First-principles data

r2SCAN+rVV10 run on SrC4H4O6·H2O in P21 finished: calculated E_gap = 5.20 eV
r²SCAN run on Zn3CrN4 in Pmn21 finished: calculated E_gap = 1.30 eV
HSE run on CuGeAsSe in Pca21 finished: calculated E_gap = 0.70 eV
HSE run on KInSe2 in I4/mcm finished: calculated E_gap = 2.66 eV; vs experimental value: KInSe2 (C2/c): band gap 2.71 eV (film, UV/visible spectroscopy)
r²SCAN run on Na3AlAs2 in Ibam finished: calculated E_gap = 1.50 eV
HSE run on LiNbO3-type MgSnO3 finished: calculated E_gap = 4.23 eV; vs experimental value: MgSnO3 (phase not stated): optical gap 3.38 eV (film, direct allowed, spray-deposited from 1:1 Mg:Sn solution, annealed at 500 C, Tauc plot)
HSE run on rock-salt SrTe finished: calculated E_gap = 2.49 eV; vs experimental value: smallest direct gap 3.6 eV (optical spectroscopy)
r2SCAN+rVV10 run on SiP2O7 in P63/m finished: calculated E_gap = 6.96 eV
HSE run on SiC4H8Br4 in P21/m finished: calculated E_gap = 5.48 eV
HSE run on alpha-BaZn2As2 in Pnma finished: calculated E_gap = 0.72 eV; vs experimental value: BaZn2As2 (tetragonal ThCr2Si2-type (beta), I4/mmm): band gap 0.23 eV (ceramic, four-probe dc conductivity)
HSE run on Ba3FeO5 in Pnma finished: calculated E_gap = 1.81 eV
r2SCAN+rVV10 run on CdZn2Te3 in Cc finished: calculated E_gap = 1.56 eV
HSE run on Tl3BS3 in P21/m finished: calculated E_gap = 1.50 eV
HSE run on Sc4Hf3O12 in P-1 finished: calculated E_gap = 6.02 eV
HSE run on K4NaCl5 in R-3m finished: calculated E_gap = 6.51 eV
HSE run on SiPN3 in Cc finished: calculated E_gap = 5.82 eV
HSE run on 1T-PtS2 finished: calculated E_gap = 1.23 eV; vs experimental value: band gap 0.95 eV (layer-type structure)
an optimally tuned hybrid with spin-orbit coupling run on SbSiTe3 in R-3 finished: calculated E_gap = 0.60 eV; vs experimental value: band gap 0.6 eV (powder, optical absorption edge)
HSE06 with spin-orbit coupling run on Tl2GeAs2S6 in P-3 finished: calculated E_gap = 1.30 eV
HSE run on Ag2TeS3 in Cc finished: calculated E_gap = 2.27 eV
r2SCAN+U run on TmMn2O5 in Pbam (remark: 4f levels left out) finished: calculated E_gap = 1.72 eV
HSE run on Ti3GeO8 in Cmmm finished: calculated E_gap = 3.14 eV
DD-r2SCANH with spin-orbit coupling run on TlSrF5 in C2/c finished: calculated E_gap = 7.25 eV
HSE run on Bi2Cu4O5 in Pnna finished: calculated E_gap = 2.16 eV